Simulation summary

Compound, Space group, System, Functional, Remark, Result, measured
tetragonal AgCu₇ (110), "P4/mmm, No. 123", thickness t = 5.5 Å, r²SCAN, -, electron work function 4.5 eV, -
Zr3Ir2RhGa3, P-62m, -, HISS, -, calculated band gap 0.0 eV, -
RhPt2Zn4, I4/mmm, -, LDA, -, average DOS within approximately ±0.4 eV of the Fermi level 0.275 states/eV per atom, -
hexagonal ordered Ba₀.₅Ca₀.₅S (11-20), "P6₃/mmc, No. 194", thickness t = 8.3 Å, HISS, -, calculated band gap 3.4 eV, -
Ag2HgGeS2Se2, Fmm2, "(110) surface, 8.6 Å film", optPBE-vdW, -, electron affinity (EA) 5.2 eV, -
CoRhF6, R-3, "(11-20) surface, 7.4 Å film", HSE, -, largest local magnetic moment (spin contribution) 3.269 Bohr magnetons, -
LaAgAl4Ge2, R-3m, "neutral Ge-on-Al antisite (4-fold site), 32-atom cell", rev-vdW-DF2, -, average DOS within approximately ±0.4 eV of the Fermi level 0.307 states/eV per atom, -
tetragonal V₅Mo₄Rh, "P4/mmm, No. 123", -, r2SCAN+rVV10, -, ΔHf -0.2 eV per atom, -
wurtz-stannite AgCd₂GaS₄, -, "Pb_{Ga}, on 1 of 4 sublattice sites", MVS, -, calculated widest gap in the density of states around EF 0.922 eV; calculated occupied-unoccupied gap 0.177 eV, "undoped AgCd2GaS4 (Pmn21): band gap = 2.28 eV (single crystal, 297 K, optical absorption edge)"
beta-gallium(II) sulfide, "P6₃/mmc, No. 194", "Ge_{S}, on 1 of 16 sublattice sites", DD-RSH-CAM, doubtful, calculated widest gap in the density of states around EF 0.997 eV, undoped GaS (P63/mmc): band gap = 2.5 eV
TiCo₄Ge₆, -, "film, in (100) orientation,, approximately 9 Å thick, indexed in the ordered unit cell, with Pd on the outermost Co sites", HSE, -, average DOS within approximately ±0.2 eV of the Fermi level 0.401 states/eV per atom, -
monoclinic HfMnO₄ (010), "P2/c, No. 13", thickness t = 5.1 Å, HISS, not the ground state, electron affinity (EA) 5.6 eV, -
triclinic Pd₈SnAs₂ (100), "P-1, No. 2", thickness t = 13.4 Å, GGA-PBEsol, -, electron work function 4.9 eV, -
rhombohedral Hf₆SnC (11-20), "R-3, No. 148", thickness t = 4.2 Å, GGA-PBEsol, -, average DOS within approximately ±0.2 eV of the Fermi level 1.149 states/eV per atom, -
orthorhombic AuCu₁₄Zn, "Amm2, No. 38", "neutral Cᵢ, 48-atom supercell, referenced to the pure elements", GGA-PBEsol, -, formation energy 2.4 eV, -
MgZn3O4, Cc, "Ga substituting for Zn (site 3 of 3), 1 in 12", GGA-PBEsol, -, substitution energy -0.2 eV, -